First-principles data

crystal  space group  case  method  result  observed
hexagonal MoZrN₂  P6̄m2, no. 187  7.5 GPa  WC  density of states within about 0.2 eV of the Fermi level 0.522 states/eV per atom; mean Fermi velocity 2.773 10⁵ m/s  -
cubic Te (tellurium)  Pm3̄m, no. 221  -  LDA  volume 30.7 Å³/atom  Te (P3221): volume = 33.77 Å³/atom (diffraction)
TiTaNbC3  I4mm  -  r²SCAN  volume 10.9 Å³/atom  -
InBNSb  R3m  -  SCAN  formation energy 0.05 eV/atom  -